At the LDA level, the (11-20) surface of CuPt-ordered InGaSb2 in R3m (6.7 Å film) shows an electron affinity of 4.74 eV.
At the PBE+D3(BJ) level, alpha-titanium nitride iodide shows a volume of 20.4 Å³/atom. Measurements on TiNI (Pmmn) find a volume of 20.68 Å³/atom (diffraction).
At the PBE0@PBE level, the (110) surface plane of sphalerite (zinc sulfide) (slab thickness = 7.6 Å) shows an ionization energy of 7.28 eV. In the lab, it shows an ionisation energy of 7.5 eV ((110) face, photoemission).
At the PBE+D3(BJ) level, a neutral Ga-on-Al antisite defect (GaAl) (site 2 of 3) in ordered Al$_{1.5}$Ga$_{0.5}$O$_{3}$ in R3 (40-atom cell, μ$_{i}$ = μ$_{i}$(pure element)) (remark: doubtful: it includes the strain energy of another functional's geometry) shows a defect formation energy of 3.10 eV.
At the PBE level, the (11$\bar{2}$0) surface plane of HfWN$_{2}$ in P$\bar{6}$m2 (slab thickness = 4.4 Å) shows a surface energy of 2.48 J/m2.
At the PET-OMat-S (machine-learned potential) level, Pt$_{3}$In$_{5}$Ga in I$\bar{4}$m2 shows a lowest optical phonon at the zone centre (negative if imaginary) of 46.89 cm⁻¹.
According to LDA (VWN), a 2D slab of α-platinum dioxide in P$\bar{3}$m1 (1 monolayer) has a mean electron mass of 1.32 m_e.
At the LDA level, Bi substituting for Se (site 1 of 2) in Zn3S2Se in P3m1 (1 in 8) (remark: doubtful: the moment doesn't fit the electron count, so bands are partly filled on this k-mesh) shows a theoretical gap between filled and empty levels of 0.000 eV.
According to PBEsol, Pd2SeO in Fmmm has a mean distance from Se to its 4 nearest neighbours of 2.334 Å.
According to SCAN, ordered In$_{0.0625}$Ga$_{0.9375}$Sb in I$\bar{4}$3m has a theoretical gap between filled and empty levels of 0.000 eV.
At the LDA level, the (100) surface plane of calcium metatantalate in P4$_{2}$/mnm (slab thickness = 9.8 Å) (remark: doubtful: it includes the strain energy of another functional's geometry) shows a surface energy of 1.07 J/m2.
At the rev-vdW-DF2 level, a 2D slab of ordered Sn$_{0.5}$Ge$_{0.5}$Se in P2$_{1}$/m (2 ML) shows an ionization energy of 4.93 eV.
According to PET-OMAD-S (machine-learned potential), MgAg$_{2}$Al in Fm$\bar{3}$m has a volume of 16.6 Å³/atom.
At the HSE06 level, Fe$_{2}$TaVO$_{8}$ in Amm2 shows a largest spin moment on one atom of 4.245 μB.
According to HSE06, a neutral O vacancy (VO) (next to 1 La, 2 Lu and 1 Y) in La$_{2}$LuYO$_{6}$ in Pm (supercell size: 30 atoms) has a theoretical widest gap near the Fermi level of 3.931 eV and a theoretical gap between filled and empty levels of 1.295 eV.
At the PBE level, the (11$\bar{2}$0) surface plane of VWCN in R3m (slab thickness = 4.6 Å) shows a mean distance to the nearest neighbour of 1.998 Å, a distance between the film's outermost nuclei of 3.255 Å and a shortest distance between two atoms of 1.932 Å.